formula  symmetry  method  volume [Å³ per atom]  measured
Al2 C1 S1  I-42d  HSE06  15.2  -
Co3 Ga3 O8  P4$_{3}$32  r2SCAN  10.1  -
ordered Ga$_{0.25}$Al$_{0.75}$N  Pmn2$_{1}$  HSE06  10.6  -
Ag1 Bi5 Te2  R3m  r²SCAN+rVV10  32.5  -
Sr2Ru3O8  C2/m  r2SCAN  13.8  -
Ru4 Sn1 Ta2 Zn1  P4/mmm  HSE06  15.0  -
Ga1 Ge2  I4$_{1}$/amd  r2SCAN  23.1  -
Hf11Zr4C8  P3m1  r2SCAN  16.2  -
CuSiP  R3m  HSE06  19.6  -
YMg4Cu  Cmmm  r2SCAN  21.9  -
LaGaN2  P212121  r2SCAN  14.4  -
In1 Sn4 Sr1  Cmmm  PBEsol  27.6  -
N6 Sn2 Ti1 Zn3  Pmc2$_{1}$  r2SCAN  12.9  -
Ag2Ni3Mn3FePd(AsO4)2(PO4)4  C2  r²SCAN+U  11.6  -
N3 Sc1 Zr2  P4/nmm  r2SCAN  11.8  -
Cu2 Hg1 Zn2  I4/mmm  r²SCAN+rVV10  14.0  -
Li1 Pr1 Te1  I4/mmm  r²SCAN+rVV10  25.8  -
KLiSn2Te3  Pmn21  r²SCANh  32.5  -
ferroelectric lithium niobate  R3c  HSE06  10.5  volume = 10.61 Å³/atom (293 K, diffraction)
Ir1 Sb2 Ta9  P-3c1  r²SCAN+rVV10  17.8  -
TlBi3Te2I6  C2  r²SCAN+rVV10  41.8  -
Ca1 O4 Zn3  Pmn2$_{1}$  r2SCAN  12.8  -
In6 Sc1 Sn1  P4/mmm  r2SCAN  24.8  -
B8 Cr1 Fe1  P2$_{1}$2$_{1}$2  r2SCAN  7.3  -
Co3IrGe3Sb6Te3  R-3  r2SCAN  22.6  -
O1 Sb2 Se2  C2/m  r²SCAN+rVV10  24.0  -
Ge1 Hg1 Se3  C222$_{1}$  r²SCAN+rVV10  27.6  -
Pt1 Zn4  I4/m  r2SCAN  14.0  -
Al1 Bi1 Ga1 In1 Sb2  P3m1  r2SCAN  32.2  -
Mg3NiO4  I4/mmm  r²SCAN+U+rVV10  9.2  -
ordered Ge$_{0.75}$Si$_{0.25}$H  P3m1  r²SCAN+rVV10  16.9  -
Be1 Cu1 Li1 S4 Si1  I-4  HSE06  17.2  -